crystal	symmetry	system	experiment	functional	remark	result
PtCu₃	P2/m, no. 10	-	-	PBEsol	-	density of states within about 0.2 eV of the Fermi level 0.406 states/eV per atom; mean Fermi velocity 6.127 10⁵ m/s
SrAg2	Imma	+1% biaxial strain in the (001) plane	unstrained SrAg2 (Imma): volume = 25.57 Å³/atom (diffraction)	PBE	-	volume 26.6 Å³/atom
NiIBr	-	two-dimensional crystal	-	PBE	-	net moment 0.67 μB/atom
Ag2InVO5	P4mm	-	-	CHGNet 0.3.0 (machine-learned potential)	-	volume 13.2 Å³/atom
PtCo₃GeS₂	R-3m, no. 166	on the lattice of PtCo3SnS2	-	RPBE	-	density of states within about 0.2 eV of the Fermi level 0.895 states/eV per atom; spin polarisation near the Fermi level -46.23 %; largest spin moment on one atom 0.983 μB
Li₂TaVO₆	R3, no. 146	-	-	PW91	doubtful: it includes the strain energy of another functional's geometry	energy of formation -2.50 eV/atom
calcite-type CdCO₃	-	-	volume = 11.39 Å³/atom (diffraction)	SevenNet-0 (machine-learned potential)	-	volume 12.0 Å³/atom
Ba₂PbSnO₆	Fm-3m, no. 225	-	-	PBE	doubtful	shear modulus (Hill average) 72.97 GPa; Young's modulus (Hill average) 180.4 GPa; elastic constant C11 219.3 GPa; elastic constant C12 61.01 GPa; elastic constant C44 69.11 GPa; Poisson's ratio (Hill average) 0.236
BePdF₆	R-3, no. 148	-3.6% biaxial strain in the (0001) plane, other dimensions held	-	SevenNet-l3i5 (machine-learned potential)	-	energy relative to the unstrained cell 9.687 meV/atom; mean in-plane stress, positive in tension -4.498 GPa
cubic SrTiO3	Pm-3m	on the lattice of BaTiO3	unstrained SrTiO3 (cubic perovskite, Pm-3m): band gap = 3.1 eV	PBE	-	calculated band gap 1.69 eV
TiV₂	Fd-3m, no. 227	-	-	WC	-	calculated band gap 0.00 eV
Al2TaNbS8	C2	+3% biaxial strain in the (001) plane	-	revPBE	doubtful	hole mass (harmonic mean over directions) 1.224 m_e
Sr2CoMnO5	P4/mmm	-	-	PBE	-	volume 12.6 Å³/atom
ordered Rb₀.₅K₀.₅DyS₂	C2/m, no. 12	-1% biaxial strain in the (001) plane	-	PBE	-	longest distance from K to its first shell of neighbours 3.272 Å; strain normal to the (001) plane 0.527 %
PdCd₃	Pm-3m, no. 221	-1.5% uniaxial strain along [001]	-	PBEsol	without LO-TO splitting	top optical phonon 161 cm-1
CoCuC₂	Amm2, no. 38	-	-	PBEsol	-	net moment 0.00 μB/atom
Ba₂BiTaO₆	C2/m, no. 12	+1% biaxial strain in the (001) plane	Ba2BiTaO6 (R-3): band gap = 3.2 eV (film, 40 nm, optical absorption)	PBE0@PBE	-	calculated smallest direct gap 4.467 eV
SiC	P63/mmc	-	SiC (3-layer polytype, F-43m): highest zone-centre phonon = 795 cm⁻¹ (Raman)	LDA	without LO-TO splitting	top optical phonon 778 cm-1
ordered W₀.₅Mo₀.₅Se₀.₅Te₁.₅	P3m1, no. 156	-2% biaxial strain in the (0001) plane	-	rev-vdW-DF2	-	strain normal to the (0001) plane 1.002 %
ordered Co₂Hf₀.₅Zr₀.₅Si₂	C2/m, no. 12	+1.5% uniaxial strain along [001]	-	WC	-	density of states within about 0.2 eV of the Fermi level 0.568 states/eV per atom
rock salt CsCl	-	+2% biaxial strain in the (001) plane	unstrained CsCl (Fm-3m): volume = 43.24 Å³/atom (diffraction)	PBEsol+SOC	-	volume 42.2 Å³/atom
Li₂BiNbO₆	R-3, no. 148	-	-	PBE+U	-	hole mass (harmonic mean over directions) 2.010 m_e
loellingite FeAs₂	-	-	-	PBEsol	-	shear modulus (Hill average) 123.1 GPa; Young's modulus (Hill average) 293.8 GPa
CSi₃	P3m1, no. 156	+0.5% uniaxial strain along [0001]	-	Tersoff (force field)	-	energy relative to the unstrained cell 0.317 meV/atom; uniaxial stress, positive in tension 1.419 GPa
TaS2	-	sheet	-	PBE	-	density of states within about 0.2 eV of the Fermi level 0.510 states/eV per atom
Ti₃VO₈	Cmmm, no. 65	+1.2% biaxial strain in the (100) plane	-	MACE-MPA-0 (machine-learned potential)	-	volume 10.8 Å³/atom
ordered Sn₀.₁Ge₀.₁Si₀.₈C	R3m, no. 160	-	-	PBEsol	-	shear modulus (Hill average) 163.2 GPa; Young's modulus (Hill average) 387.4 GPa; elastic constant C11 444.8 GPa; elastic constant C12 107.8 GPa; elastic constant C13 60.92 GPa
GaAlN2O8	C2	+1.6% biaxial strain in the (001) plane	-	PBE	-	calculated smallest direct gap 4.155 eV
VSn₂S₅Se	P3m1, no. 156	-0.8% uniaxial strain along [1-100]	-	HSEsol	-	calculated band gap 0.00 eV
Pd₂Au₃Ag	C2/m, no. 12	-0.5% biaxial strain in the (001) plane	-	EAM (force field)	-	volume 16.0 Å³/atom
Au4O3S3	C2	-	-	LDA	-	lattice constant a 10.83 Å; lattice constant b 4.496 Å; lattice constant c 8.427 Å; density 9.530 g/cm³; mean distance to the nearest neighbour 2.105 Å; β of the conventional cell 127.7 °
Co₃Cu₄	R-3m, no. 166	+3% biaxial strain in the (0001) plane	-	PBEsol	-	density of states within about 0.2 eV of the Fermi level 0.986 states/eV per atom; spin polarisation near the Fermi level -65.19 %; largest spin moment on one atom 1.604 μB; energy relative to the unstrained cell 22.63 meV/atom; mean in-plane stress, positive in tension 10.63 GPa